zinc-blende InP (F-43m)
functional: DFT-LDA
remark: doubtful
ε∞ (isotropic average): 12.18
n_avg (long-wavelength limit, mean over directions): 3.490
expt.: electronic permittivity 9.52 (300 K), refractive index 3.1

WSeTe (#186), +1.5% isotropic strain within the (0001) plane
functional: PBE+D3(BJ)
remark: doubtful
ε∞ (isotropic average): 15.12

TiSi₂C₃ (#119), -2% isotropic strain within the (001) plane
functional: DFT (PBE)
remark: doubtful
ε∞ (isotropic average): 10.83

Mo₂Se₃Te (#156), -1.5% uniaxial deformation along [0001]
functional: PBE+D3(BJ)
remark: doubtful
ε∞ (isotropic average): 16.09
n_avg (long-wavelength limit, mean over directions): 4.011